Co5O4(AsO4) (No. 216); r²SCAN+U; volume 10.5 Å^3/atom
Ca5CAs2 (P21/m); r²SCAN; volume 25.8 Å^3/atom
Sn2VO5 (No. 15); r²SCAN+U+rVV10; volume 12.4 Å^3/atom
YBeBO4 (I-4); r²SCAN; volume 9.6 Å^3/atom
BaIn2Ge2As2 (No. 164); r²SCAN+rVV10; volume 27.7 Å^3/atom
Y2Zn2O5 (No. 43); r²SCAN; volume 13.3 Å^3/atom
Ge3C3Sb2 (No. 156); r²SCAN+rVV10; volume 16.3 Å^3/atom
Th7Cd2As5 (No. 65); r²SCAN; volume 27.9 Å^3/atom
ScCr2Co (No. 51), nonmagnetic calculation; r²SCAN; volume 12.9 Å^3/atom
GaTa5O14 (No. 13), nonmagnetic calculation; r²SCAN; volume 11.6 Å^3/atom
V5Te4 (No. 12); r²SCAN+rVV10; volume 21.6 Å^3/atom
BeMn2F6 (No. 15); r²SCAN+U; volume 11.4 Å^3/atom
ZrRuF8 (No. 12); r²SCAN+rVV10; volume 13.0 Å^3/atom
SrZnO2 (Cmcm); r²SCAN+U; volume 14.8 Å^3/atom; vs experiment: SrZnO2 (Pnma): volume 13.90 Å³/atom (diffraction)
Li2Ru2Ge2B (No. 63); r²SCAN; volume 12.3 Å^3/atom
ScZr3N5 (No. 8), nonmagnetic calculation; r²SCAN; volume 13.2 Å^3/atom